{"compound": "BaSrInVO6", "space_group": "F-43m", "system": "at the lattice parameters of BaSrCoVO6", "method": "DFT-PBEsol", "mean distance to the nearest neighbour [Å]": 2.005, "mean distance from the In site to its 6 nearest neighbours [Å]": 2.017}
{"compound": "Nb5O2", "space_group": "I4/mmm", "method": "rVV10", "bulk modulus [GPa]": 202}
{"compound": "Ga4AlN2As3", "space_group": "R3m", "system": "-1% uniaxial strain along [1-100]", "method": "DFT-r2SCAN", "mean transverse strain [%]": 0.296}
{"compound": "NbV5", "space_group": "Cmmm", "system": "-1.5% biaxial strain parallel to (001), zero out-of-plane strain", "method": "EV93", "density of states within about 0.2 eV of the Fermi level [states/eV per atom]": 1.645}
{"compound": "Pd3Si4", "space_group": "C2/m", "system": "biaxial ε_∥ = +1%, (001) plane", "method": "DFT-PBEsol", "remark": "doubtful", "energy relative to the unstrained cell [meV/atom]": 1.560}
{"compound": "CdSnO3", "space_group": "R-3c", "system": "+2% biaxial strain in the (0001) plane", "method": "DD-r2SCANH", "onset of strong absorption (10 per μm) [eV]": 3.986, "reflectance at 589 nm [%]": 11.59, "refractive index at 589 nm": 2.032, "extinction coefficient at 589 nm": 0.000, "refractive index at 193 nm": 2.164, "extinction coefficient at 193 nm": 0.436}
{"compound": "Ti3TaC2N2", "space_group": "R-3m", "method": "PBEsol+DMFT", "largest lasting moment of a d shell in the paramagnet [μB]": 0.100, "largest instantaneous moment of a d shell [μB]": 1.483, "mass enhancement of the quasiparticles": 1.122}
{"compound": "Co4Rh5Zn", "space_group": "P4/mmm", "system": "ε_[100] = +2%, uniaxial", "method": "DFT-PBEsol", "volume [Å³/atom]": 12.4}
{"compound": "arsenious oxide", "space_group": "R3m", "method": "LDA (VWN)", "theoretical smallest direct gap [eV]": 3.159, "expt.": "As2O3 (monoclinic, P21/c): band gap 4.0 eV"}
{"compound": "Ni5Ge", "space_group": "Cmmm", "method": "DFT-PBEsol", "lattice constant a [Å]": 3.546, "lattice constant b [Å]": 10.36, "lattice constant c [Å]": 3.506, "density [g/cm³]": 9.438, "mean distance to the nearest neighbour [Å]": 2.455}
{"compound": "Ag5Au3", "space_group": "Amm2", "method": "PET-OMat-S (machine-learned potential)", "remark": "without LO-TO splitting", "highest zone-center phonon [cm-1]": 153}
{"compound": "TiRuNi3Al3", "space_group": "Amm2", "method": "SevenNet-l3i5 (machine-learned potential)", "volume [Å³/atom]": 12.9}
{"compound": "CaMgZn2Se4", "space_group": "Imm2", "method": "DFT-PBEsol", "volume [Å³/atom]": 27.2}
{"compound": "Ag2CdSnSe3Te", "space_group": "Cm", "method": "DFT-r2SCAN", "remark": "without LO-TO splitting", "highest zone-center phonon [cm-1]": 222}
{"compound": "lanthanum iron oxide", "space_group": "Imma", "method": "DFT-PBEsol", "formation energy [eV/atom]": -2.46, "expt.": "LaFeO3 (Pnma): formation enthalpy -1351 kJ/mol (compiled experimental thermochemistry)"}
{"compound": "rorisite (CaFCl)", "space_group": "P4/nmm", "method": "PET-OMAD-S (machine-learned potential)", "lowest optical phonon at the zone centre (negative if imaginary) [cm⁻¹]": 140.8}